DFT results

- PbCdTe2 (Pmc21): HSE theoretical band gap 1.4 eV
- Sn3GeO8 (P-4m2), -2% biaxial strain in the (110) plane: GW (G0W0 from r2SCAN) theoretical smallest direct gap 3.884 eV
- PdCo4Fe (P3m1, no. 156): EAM (force field) volume 12 Å³ per atom
- K3Cs5S2Se2 (Cm, no. 8): AM05 (remark: doubtful: it includes the strain energy of another functional's geometry) energy of mixing from Cs4SSe and K4SSe in the R-3m structure 23.22 meV/atom
- Zn3Hg2MgTe6 (P3m1, no. 156): vdW-DF3-opt1 (remark: doubtful: the gap is so narrow that the bands may be inverted) mean electron effective mass 0.03 electron masses
- Au7V (Fm-3m, no. 225), on the lattice of VRh7: GGA-PBEsol (remark: without LO-TO splitting) highest zone-center phonon frequency 303 cm⁻¹
- YH2S2Cl (P21/m): r²SCAN (remark: doubtful) hole mass (harmonic mean over directions) 0.946 m_e
- SnAgSb (F-43m, no. 216), +1.5% uniaxial strain along [001]: LDA theoretical band gap 0.0 eV
- VRuBi (F-43m): r²SCAN density 10.38 g/cm³, mean distance to the nearest neighbour 2.657 Å, lattice constant a 6.136 Å, mean distance from the Bi site to its 4 nearest neighbours 2.657 Å
- Zr2Ta2AgAu (P4mm): r²SCAN volume 19 Å³ per atom
- Bi2S2Te (C2/m, no. 12), +1.5% uniaxial strain along [100], other dimensions held: rVV10 (remark: doubtful: it relaxed to a cell whose proportions differ from the given one's by over 8%) energy relative to the unstrained cell 1.576 meV/atom, uniaxial stress, positive in tension 1.124 GPa
- ScNi4Ga (Cmmm): GGA-PBEsol lowest optical phonon at the zone centre (negative if imaginary) 81.87 cm⁻¹, electron-phonon coupling constant λ 0.205, electrons' mean free path at 300 K 9.573 nm
- Ga2In3AsSb4 (R3m, no. 160): TPSS (remark: doubtful: it includes the strain energy of another functional's geometry) formation energy -0.1 eV per atom
- AuSrSb (P-6m2, no. 187): HISS volume 28 Å³ per atom [lab value: AuSrSb (P63/mmc): volume = 27.40 Å³/atom (diffraction)]
- Rb2PoCl6 (I4/m, no. 87): optB86b-vdW volume 30 Å³ per atom
- Au2N2C2SO (Pm, no. 6): r2SCAN+D3(BJ) lowest optical phonon at the zone centre (negative if imaginary) 40.85 cm⁻¹, mean electronic relative permittivity 4.477, long-wavelength refractive index (mean over directions) 2.116
- Ac2MgO4 (I4/mmm, no. 139): r²SCAN mean electron effective mass 0.49 electron masses
- SnCdPb2S4 (R3m, no. 160): PET-OMat-S (machine-learned potential) elastic constant C44 21.75 GPa, Poisson's ratio (Hill average) 0.362, longitudinal speed of sound in a polycrystal 3.491 km/s, transverse speed of sound in a polycrystal 1.626 km/s, elastic Debye temperature 186.6 K
- Cu2Na2SeTe (P-6m2, no. 187): GGA-PBEsol theoretical band gap 0.0 eV
- Ca3SiO (Imma, no. 74), -3.6% uniaxial strain along [010], other dimensions held: r²SCAN (remark: without LO-TO splitting) highest zone-center phonon frequency 464 cm⁻¹
- CaSnP2 (I-42d): PET-OMat-S (machine-learned potential) formation energy -0.5 eV per atom
- LaCo2Si (R-3m): HSE elastic constant C13 76.02 GPa, elastic constant C33 158.8 GPa, elastic constant C44 16.74 GPa, Poisson's ratio (Hill average) 0.349, longitudinal speed of sound in a polycrystal 4.774 km/s, transverse speed of sound in a polycrystal 2.296 km/s
- Y2PtAl (Amm2): HSE03 volume 24 Å³ per atom
- Sc2GaAlN4 (P3m1): r²SCAN theoretical smallest direct gap 3.251 eV
- RuTa2Ti (I4/mmm, no. 139): PET-MAD-S 1.6 (machine-learned potential) elastic constant C44 103.7 GPa, Poisson's ratio (Hill average) 0.276, longitudinal speed of sound in a polycrystal 4.784 km/s, transverse speed of sound in a polycrystal 2.661 km/s, elastic Debye temperature 346.9 K
- HgPbSTe (Cm, no. 8): r²SCAN (remark: doubtful) theoretical smallest direct gap 0.970 eV
- Sb3Se2 (R-3m, no. 166): LDA density of states within about 0.2 eV of the Fermi level 0.619 states/eV per atom
- MgCdZn3Se5 (Imm2): GGA-PBEsol lowest optical phonon at the zone centre (negative if imaginary) 37.11 cm⁻¹
- La4O (Pm-3m, no. 221), -0.8% biaxial strain in the (110) plane: r²SCAN lowest optical phonon at the zone centre (negative if imaginary) 68.90 cm⁻¹
- GaAlPAs (R3m), on the lattice of InAlPAs: r²SCAN theoretical band gap 1.0 eV
- Pt10SiGe (P-1, no. 2): MACE-MPA-0 (machine-learned potential) formation energy -0.2 eV per atom
- Ti2HfBa3O9 (P-3m1, no. 164): GGA-PBEsol elastic constant C33 322.5 GPa, elastic constant C44 110.8 GPa, Poisson's ratio (Hill average) 0.238, longitudinal speed of sound in a polycrystal 6.790 km/s, transverse speed of sound in a polycrystal 3.979 km/s, elastic Debye temperature 557.2 K